Within MACE-MPA-0 (machine-learned potential), La2Co3 [Cmce] (biaxially strained by -1% in the (001) plane) is found to have a strain energy of 0.777 meV atom⁻¹ and a direction-averaged in-plane stress σip (positive for tension) of -0.639 GPa.
Within DFT-HSE06, AgSe2NbO7 [Cmcm] is found to have a computed energy band gap of 2.78 eV. Experiment gives it a band gap of 3.12 eV (powder, 295 K, diffuse reflectance).
ordered GeS0.5Se0.5 [P21/m] (-1.5% uniaxial strain parallel to [010]) was studied in HSE06@PBE, where its computed energy band gap equals 1.36 eV. Experimentally, unstrained GeS0.5Se0.5 (alloy, Pnma) has a band gap of 1.28 eV (optical absorption).
Within PET-MAD-S 1.6 (machine-learned potential), CdGePAs [R3m] (+4.5% shear strain between [11-20] and [0001]) is found to have a strain energy of 3.756 meV atom⁻¹ and a shearing stress (τ) of 1.052 GPa.
GaP [R-3m] (P = 12 GPa) was studied in GFN1-xTB (tight binding), where its mean atomic volume equals 20.4 Å³ per atom. Measurements on GaP (F-43m) at ambient pressure find a volume of 20.24 Å³/atom (diffraction).
TaSbS5 [Cmcm] was studied in MACE-MPA-0 (machine-learned potential), where its mean atomic volume equals 35.8 Å³ per atom.
Within DFT-PBEsol, gamma-In2Se3 [P61] is found to have an E_form of -0.49 eV per atom. Measurements on In2Se3 (R3m) find a formation enthalpy of -275.8 kJ/mol (recommended value from an assessment of experiments).
SrYCoO4 [Cmcm] (Amm2 ordered phase, 78% dissimilar pairs) was studied in DFT-r2SCAN (remark: doubtful: it includes the strain energy of another functional's geometry), where its E − E(I4mm ordering) equals 33.97 meV atom⁻¹.
AgLi2F3 [I4/mmm] (on the lattice of NaLi2F3) was studied in DFT-PBE, where its average nearest-neighbour interatomic distance equals 1.944 Å and its mean distance d_avg of the 6 nearest atoms from the Ag site equals 2.241 Å.
Zn6GaSb [P-6m2] was studied in DFT-PBE, where its E_form equals 0.12 eV per atom.
Ca2Cr2BO7 [P-421m] was studied in PBE+U, where its cell length a equals 7.498 Å and its c lattice constant equals 5.318 Å.
ordered Mg0.5Zn0.5O [Cm] was studied in DFT-PBEsol, where its shortest bond length from O to its first coordination sphere equals 1.961 Å and its maximum distance from O to its first-shell neighbors equals 1.993 Å.